Q: What does HSE06 give for TiSi3C4 in #156?
A: The calculated largest Eg near the Fermi energy is 1.544 eV and the calculated electronic gap between occupied and empty levels is 1.544 eV.

Task: estimate the HISS result for a (100)-oriented surface of Sr5SSe4 in #139 (film 8.7 angstroms in thickness).
Answer: VBM depth below vacuum 4.93 eV

Task: estimate the HSE06 result for a neutral O vacancy (5-fold site) in BaO2F in R3m (32-atom cell, from the pure elements) (remark: doubtful: it includes the strain energy of another functional's geometry).
Answer: defect formation enthalpy ΔHf -0.28 eV

Task: estimate the BLYP result for a (001)-oriented surface of LaZrCu in #63 (film 7.4 angstroms in thickness).
Answer: mean density of states in a window of roughly ±0.2 eV centred on EF 1.404 states/eV per atom

Task: estimate the TM result for Fe2Rh4Pt3 in #12 (remark: not the ground state).
Answer: mean density of states in a window of roughly ±0.4 eV centred on EF 1.162 states/eV per atom, DOS spin polarization near EF 3.66 % and largest atomic spin magnetic moment 3.032 μ_B

Task: estimate the PBEsol result for β-PbO2 in P42/mnm.
Answer: V/N 14.1 A^3/atom
When it is measured, the volume is 13.88 Å³/atom (diffraction).

Q: What does r2SCAN give for a neutral Zn vacancy defect (site 2 of 6) in BePbZn6S8 in #8 (pure-element reservoirs, 32-atom supercell)?
A: The defect formation enthalpy ΔHf is 3.52 eV.

Q: What does PBEsol give for YCo2Zn in R3m?
A: The V/N is 16.3 A^3/atom.

Task: estimate the PBEsol result for BaCuBi in #187 (remark: without LO-TO splitting).
Answer: ω_max(Γ) 158 cm^-1

Task: estimate the WC result for a Ca substitutional on Ba (site 2 of 2) in Ba3ZrFe2O9 in #164 (1/9 substitution).
Answer: total spin magnetic moment of the cell 24 μ_B

Task: estimate the vdW-DF2 result for a (11-20)-oriented surface of MgCdZn2Te4 in #156 (film 4.4 angstroms in thickness).
Answer: VBM depth below vacuum 5.94 eV

Task: estimate the r2SCAN result for a (110)-oriented surface of Rb3As2 in #15 (film 6.3 angstroms in thickness).
Answer: surface formation energy 0.17 J m-2

Task: estimate the LDA result for a (010)-oriented surface of Sc2GaAlN4 in #12 (film 4.6 angstroms in thickness).
Answer: VBM depth below vacuum 4.20 eV

Q: What does MS-PBEl give for Ta5Si3 in #69?
A: The mean density of states in a window of roughly ±0.4 eV centred on EF is 0.362 states/eV per atom.

Q: What does optB88-vdW give for Re substituting for Ta in beta-Li3TaO4 in C2/c (1 in 4)?
A: The total spin magnetic moment of the cell is 1.999 μ_B and the largest atomic spin magnetic moment is 1.464 μ_B.

Q: What does HSE06 give for a (010)-oriented surface of Hf2N2O in #11 (film 3.4 angstroms in thickness)?
A: The electron affinity χ is 2.24 eV.

Q: What does PBEsol give for HfZr2AlN in #63?
A: The V/N is 16.9 A^3/atom.

Q: What does HSE06 give for a neutral Ni-on-Sb antisite (4-fold site) in La2PdNi4Sb3 in P-4m2 (30-atom cell)?
A: The mean density of states in a window of roughly ±0.4 eV centred on EF is 0.531 states/eV per atom.

Q: What does r2SCAN give for a (010)-oriented surface of SnGeTe2 in #8 (film 4.3 angstroms in thickness)?
A: The VBM depth below vacuum is 4.94 eV.

Q: What does SevenNet-0 (machine-learned potential) give for the (010) surface of Sr3Mg2Al4 in C2/m (9.6 Å film)?
A: The surface formation energy is 0.51 J m-2.

Task: estimate the r2SCAN+D3(BJ) result for a neutral Mo vacancy defect (site 4 of 4) in TaMo4CN4 in #156 (40-atom supercell).
Answer: mean density of states in a window of roughly ±0.4 eV centred on EF 0.411 states/eV per atom

Task: estimate the PBEsol result for a P substitutional on Se in PbB2Se4 in #97 (1/16 substitution) (remark: doubtful: the moment doesn't fit the electron count, so bands are partly filled on this k-mesh).
Answer: total spin magnetic moment of the cell 0.629 μ_B and largest atomic spin magnetic moment 0.116 μ_B

Task: estimate the r2SCAN result for the (100) surface of LaYO2Te in I4mm (6.0 Å film).
Answer: surface formation energy 1.28 J m-2

Task: estimate the r2SCAN+SOC result for a (11-20)-oriented surface of SrZn3 in #166 (film 6.5 angstroms in thickness).
Answer: surface formation energy 0.85 J m-2

Task: estimate the PBEsol result for the (100) surface of NbNiSi2 in P4/nmm (3.5 Å film).
Answer: magnetic moment per atom 0.00 Bohr magnetons per atom

Q: What does PBEsol give for La4H11F in #8?
A: The hole effective mass (harmonic mean over directions) is 0.400 m₀ and the energy of mixing ΔE_mix (reference states: LaF3 and LaH3, both in space group P63/mmc) is 6.256 meV/atom.

Task: estimate the r2SCAN result for an Ir substitutional on Ru in Ru2NiAg in #65 (1/18 substitution).
Answer: a-axis length 5.148 Å, b-axis lattice constant 8.076 Å, lattice constant c 2.637 Å, mean distance between the dopant and its 12 nearest neighbours 2.706 Å and change in cell volume per atom 0.191 %

Task: estimate the r2SCAN+SOC result for a (100)-oriented surface of Ag8As in #139 (film 17.3 angstroms in thickness).
Answer: E_vac − EF 4.10 eV

Task: estimate the PBEsol+DMFT result for a neutral Mg vacancy defect (site 2 of 3) in Mg6CrNiO8 in #123 (32-atom supercell).
Answer: largest screened d-shell local moment in the paramagnetic phase 2.964 μ_B and instantaneous d-shell moment (maximum over sites) 3.094 μ_B

Task: estimate the HSE06 result for a (0001)-oriented surface of BaMo3Se3 in #176 (film 11.2 angstroms in thickness).
Answer: E_vac − EF 3.07 eV

Q: What does r2SCAN give for neutral Rh on the P site in La3Rh9P2 in #164 (28-atom supercell)?
A: The average outward displacement of the defect's nearest neighbors is 0.170 Å and the maximum displacement of a host atom from its unrelaxed position is 0.330 Å.

Q: What does HSE06 give for Zr2TiIr2In3 in #38?
A: The calculated band-gap energy is 0.00 eV.